With r2SCAN, we obtain for orthorhombic Li2In2AlGe2As in Imm2 a ρ of 4.71 g/cc, an E_hull (compound itself excluded from the hull) of 51 meV atom⁻¹ and a cohesion energy of 3.12 eV/atom.
Calculations on wurtzite AlN (temperature: 300, grain: 20) with Boltzmann equation in the hybrid HSE06 yield a HSE06-BTE ⟨κl⟩ at 300 K of 332.98 W/(m K), a κL along the lowest-κ direction at 300 K (HSE06, BTE) of 312.06 W/(m K), a max/min LTC anisotropy at 300 K (DFT-HSE06 + BTE) of 1.10, a HSE06-BTE average phonon linewidth normalized by frequency at 300 K of 0.19 %, a HSE06 BTE fraction of phonon thermal conductivity arising from intermode tunneling at 300 K of 0.03 % and a HSE06 mean lattice thermal conductivity κ_lat at 300 K including boundary scattering in 20 nm grains of 36.6 W/(m K). In the lab, AlN (P63mc) shows a thermal conductivity of 180 W/(m K) (ceramic, sintered).
With Boltzmann equation in r²SCAN, we obtain for monoclinic ScSbO4 in P21/c a fractional contribution of intermode tunnelling to κph at T = 300 K from the phonon Boltzmann equation in r2SCAN of 2.00 %, a κph anisotropy ratio (max/min, 300 K, r2SCAN-BTE) of 1.21, a lowest directional κL at 300 K (r2SCAN, phonon BTE) of 19.88 W/(m K), a ⟨Γ/ω⟩ (phonon BTE, r2SCAN, 300 K) of 1.10 % and a BTE-calculated mean phonon thermal conductivity κph at 300 K using the r²SCAN functional of 21.25 W/(m K).
With HSE06, we obtain for rhombohedral (H3O)NO3 in R3 a calculated energy band gap of 5.75 eV.
Calculations on the (0001) surface of Mo2AsTe4 in R-3m with r²SCAN+rVV10 yield a γ_surf of 0.20 J/m^2.
Calculations on cubic MgPd3In4 in Im-3m with r²SCAN+rVV10 yield a shear elastic modulus of 24 GPa and an elastic modulus of 67 GPa.
Calculations on orthorhombic Si3As2S3 in Imm2 with DD-r²SCANH with spin-orbit coupling yield a calculated energy band gap of 1.95 eV.
With r2SCAN, we obtain for hexagonal Sc8Hf3TaN12 in P63/mmc a volume of 11.3 Å3/atom.
With r2SCAN, we obtain for the (110) surface plane of cubic TiNiZn2 in F-43m (spin-unpolarized) a work function of 4.37 eV.
With r2SCAN, we obtain for PbSnO2 in P4mm (remark: with spin-orbit coupling) an E_hull (compound itself excluded from the hull) of 141 meV atom⁻¹.
With a photodiode's simulation (drift-diffusion, with HSE06's gap and AMSET on r²SCAN's bands), we obtain for tetragonal MgGa2SiAs4 in I-4 (wavelength: 670, thickness: 2500, diameter: 30, bias: 5, gap: HSE06, bands: semilocal) a PD bandwidth of 22.12 GHz, a quantum efficiency at a wavelength of 670 nm of 100 %, a bandwidth-efficiency product of 22.11 GHz and a saturation photocurrent density of 2026.0 A/cm².
With HSE06, we obtain for cubic Lu4Pt3N4 in P-43m (remark: without spin-orbit coupling) a calculated energy band gap of 0.00 eV.
With r²SCAN+rVV10, we obtain for the (100) surface plane of orthorhombic KBa3AgHgBi2 in Pmm2 a γ_surf of 0.53 J/m^2.
Calculations on monoclinic CrTaO4 in P2/m (temperature: 300) with HSE06 yield a fraction of the scattering of heat-carrying phonons arising from four-phonon (4ph) processes in an HSE06 Boltzmann transport calculation at 300 K of 6.0 % and a HSE06 BTE mean free path Λ50 at 50% thermal conductivity accumulation at 300 K of 36.9 nm.
Calculations on the (001) surface plane of monoclinic Ti2Ta2O9 in C2/m with r2SCAN yield an E_vac − E_VBM of 7.62 eV.
With r²SCAN+rVV10, we obtain for tetragonal ZnBiSb in P41212 a calculated energy band gap of 0.80 eV.
With DD-r²SCANH with spin-orbit coupling, we obtain for trigonal Rb3MgTiBr9 in P3m1 a calculated energy band gap of 3.17 eV.
Calculations on trigonal Mn2Al9C5N in P3m1 with r2SCAN yield a shear elastic modulus of 87 GPa and an elastic modulus of 212 GPa.
With r2SCAN, we obtain for Na3(CN2)(N3) in Pm-3m a formation energy of -0.38 eV/atom.
With r2SCAN, we obtain for tetragonal AgZn2AlSe4 in I-42m a shear elastic modulus of 24 GPa and an elastic modulus of 64 GPa.
Calculations on hexagonal Al in P63/mmc with r2SCAN yield a volume of 15.9 Å3/atom. Experimentally, Al (Fm-3m) has a volume of 16.41 Å³/atom (diffraction).
Calculations on CsSb3O8 in P-3m1 (carriers: electrons) with PBEsol, with HSE06's band energies yield an electron mobility along the highest-mobility axis (full matrix elements) of 51 cm2/V·s, an electron mobility perpendicular to the c axis in a tetragonal, trigonal or hexagonal crystal of 51 cm2/V·s, an electron mobility μn parallel to c (tetragonal, trigonal or hexagonal symmetry) of 19 cm2/V·s, a product of the electron mobility and the 3/2 power of the relative DOS effective mass of 14 cm2/V·s, a τm (electrons) of 11 fs and an absolute value of the Seebeck coefficient S at n = 10¹⁸ cm⁻³ (n-type, same model) of 370 μV K⁻¹.
With r2SCAN, we obtain for monoclinic TiNbVO6 in Pc a formation energy of -3.00 eV/atom.
Calculations on trigonal HfBeAs2 in P3m1 with r²SCAN+rVV10 yield a compression modulus of 87 GPa.
Calculations on monoclinic ordered K0.5Li0.5VSi2O6 in C2/m (temperature: 300) with r²SCAN+U (remark: without scattering by spins) yield a maximum directional κL at 300 K from the r2SCAN+U phonon Boltzmann transport equation of 12.42 W/(m K), an average κL at 300 K without isotope scattering (r2SCAN+U, phonon BTE) of 8.28 W/(m K), a κL along a at 300 K (BTE, r2SCAN+U) of 12.42 W/(m K), a r2SCAN+U phonon thermal conductivity in the b direction at 300 K from the Boltzmann transport equation of 11.18 W/(m K) and a κL along c at 300 K (r2SCAN+U, phonon BTE) of 1.44 W/(m K).
Calculations on cubic Ge3N4 in I-43d (temperature: 300) with r2SCAN yield a four-phonon contribution to the total scattering rate of heat-carrying phonons at 300 K (BTE, r2SCAN) of 3.2 %.
With r²SCAN+rVV10, we obtain for monoclinic ordered Cs0.25Na0.75GaSb4 in Pm a volume of 31.6 Å3/atom.
Calculations on monoclinic Li2Ni19Si6O32 in C2/m with HSE06 yield a calculated energy band gap of 4.32 eV.
With AMSET without the carriers' screening of phonons (r²SCAN's bands fitted to HSE06's, with spin-orbit coupling), we obtain for marcasite RuP2 a fraction of hole scattering due to polar phonons in the pure crystal at 600 K of 96 %, a thermoelectric power factor (PF) anisotropy ratio, best/worst axis, with hole doping optimized for the best axis (AMSET, T = 600 K) of 1.8, a p-type PF_max (AMSET, best axis, 600 K) of 92.8 μW/(cm K²), a σ (p = 10¹⁹ cm⁻³, 600 K, AMSET) of 216 S/cm and a hole mobility at p = 10¹⁹ cm⁻³ and 600 K (AMSET) of 135 cm2/V·s.
Calculations on rhombohedral SrCaSbI in R3m (gap: G0W0, wavelength: 193, period: 100, width: 30, height: 150) with Meep, on r²SCAN with the gap of G₀W₀@r²SCAN yield a wire-grid polarizer extinction ratio at 193 nm of 26.9 dB and an optical transmission through the wire-grid polarizer (WGP) at 193 nm of 28 %.
With r2SCAN, we obtain for orthorhombic ScZrTe3 in Imm2 a shear elastic modulus of 33 GPa and an elastic modulus of 79 GPa.
With SCAN, we obtain for cubic BaPbMnTcO6 in F-43m a ρ of 8.13 g/cc.